First-principles data

Crystal  Symmetry  System  Functional  Remark  Result  lab value
orthorhombic Ga4PAsSb2  Pmm2  neutral Sb vacancy, 32-atom cell, from the pure elements  r²SCAN  -  formation energy E_f 2.5 eV  -
fergusonite GdNbO4  -  -  TASK  -  calculated maximum gap around the Fermi energy 4.474 eV; calculated energy gap between occupied and unoccupied states 4.474 eV  band gap 4.93 eV (monoclinic fergusonite, powder, UV-vis diffuse reflectance)
CsAlTe3  P21/c  neutral Te-on-Al antisite, 40-atom cell  PBEsol  -  average outward displacement of the defect's nearest neighbors 0.158 Å; maximum atomic displacement in the host lattice 1.688 Å  -
KGaPH  P3m1  -  HISS  doubtful: differences from other cells or methods may come from unequal k-meshes, smearings or other settings  calculated maximum gap around the Fermi energy 3.329 eV; calculated energy gap between occupied and unoccupied states 3.329 eV  -